Computed values

Task: estimate the MACE-MPA-0 (machine-learned potential) result for Hf₃SiO (space group No. 63).
Answer: volume per atom 15.9 A^3/atom

Q: What does r2SCAN+D3(BJ)-ATM give for Ti₃Te₄ (space group No. 148) ((0001) plane strained biaxially by +1%)?
A: The volume per atom is 28.2 A^3/atom.

Q: What does rVV10 give for ZrMn₆Ge₆ (space group No. 191) (parallel spin configuration)?
A: The volume per atom is 14.6 A^3/atom.
Experimentally, ZrMn6Ge6 (P6/mmm) has a volume of 14.27 Å³/atom (diffraction).

Q: What does DFT (r2SCAN) give for zirconium orthogermanate (ZrGeO₄) (space group No. 47)?
A: The volume per atom is 11.3 A^3/atom.
In experiments on ZrGeO4 (I41/a), the volume is 10.41 Å³/atom (diffraction).

Task: estimate the vdW-DF-cx result for L12-ordered CoPt₃ ((110) plane strained biaxially by +1%).
Answer: volume per atom 14.4 A^3/atom
As measured, unstrained CoPt3 (Pm-3m) has a volume of 14.06 Å³/atom (diffraction).

Task: estimate the rev-vdW-DF2 result for CSe2 (space group P-3m1).
Answer: volume per atom 16.7 A^3/atom

Task: estimate the DFT (PBEsol) result for Nb₃Ru₄In (space group No. 166) ((0001) plane strained biaxially by +1.5%).
Answer: volume per atom 15.8 A^3/atom

Q: What does hybrid DFT (HSE06) give for Ag₇Pt (space group No. 12)?
A: The volume per atom is 17.3 A^3/atom.

Task: estimate the rev-vdW-DF2 result for PbSnSe₂ (space group No. 38).
Answer: volume per atom 27.7 A^3/atom

Q: What does DFT (PBEsol) give for Au₇Ni₂Sn₂Sb (space group No. 164) (under 12 GPa)?
A: The volume per atom is 16.2 A^3/atom.

Q: What does SevenNet-l3i5 (machine-learned potential) give for Li₃NpO₄ (space group No. 69)?
A: The volume per atom is 10.6 A^3/atom.

Task: estimate the rev-vdW-DF2 result for SnBiSe₃ (space group No. 148).
Answer: volume per atom 29.4 A^3/atom

Q: What does r2SCAN+rVV10 give for wurtzite mercury(II) telluride?
A: The volume per atom is 35.0 A^3/atom.
Measurements on HgTe (F-43m) find a volume of 33.50 Å³/atom (diffraction).

Task: estimate the DFT (PBEsol) result for PbHg2SeTe2 (space group I4/mmm).
Answer: volume per atom 27.5 A^3/atom

Q: What does PET-MAD-S 1.6 (machine-learned potential) give for BaSr₂RuSb₂O₆ (space group No. 156) ((0001) plane strained biaxially by +3%)?
A: The volume per atom is 16.8 A^3/atom.

Q: What does PET-OMAD-S (machine-learned potential) give for SnPd₃Te₂Se₆ (space group No. 1)?
A: The volume per atom is 21.5 A^3/atom.

Q: What does PET-MAD-S 1.6 (machine-learned potential) give for Zr3MoRu2Si3 (space group Amm2) (-1% uniaxial strain along [001])?
A: The volume per atom is 16.1 A^3/atom.

Task: estimate the HSE06+D3 result for silver(I) cyanide (AgCN) (space group No. 160).
Answer: volume per atom 20.1 A^3/atom

Task: estimate the DFT (PBEsol) result for AuIn2 (space group Pnma) (-2% biaxial strain in the (001) plane).
Answer: volume per atom 21.5 A^3/atom
As measured, unstrained AuIn2 (Fm-3m) has a volume of 22.91 Å³/atom (diffraction).

Task: estimate the DFT (r2SCAN) result for HgCdTe₂ (space group No. 160).
Answer: volume per atom 35.4 A^3/atom

Q: What does SevenNet-0+D3(BJ) (machine-learned potential) give for beta-acetonitrile (ethanenitrile) (space group No. 36) (under 6 GPa)?
A: The volume per atom is 7.4 A^3/atom.
In experiments on C2H3N (Cmc21) at ambient pressure, the volume is 10.74 Å³/atom (206 K, diffraction).

Q: What does DFT (PBEsol) give for trichromium dicarbide (Cr₃C₂) (space group No. 127) (remark: doubtful: the cell's symmetry or starting geometry may have kept it from a lower structure)?
A: The volume per atom is 8.2 A^3/atom.
Measurements on Cr3C2 (Pnma) find a volume of 9.02 Å³/atom (diffraction).

Q: What does hybrid DFT (HSE06) give for Fe₃MnSi₄ (space group No. 146) (remark: doubtful)?
A: The volume per atom is 12.1 A^3/atom.

Task: estimate the PBEsol+D3 result for K₂MgGeS₄ (space group No. 121).
Answer: volume per atom 22.5 A^3/atom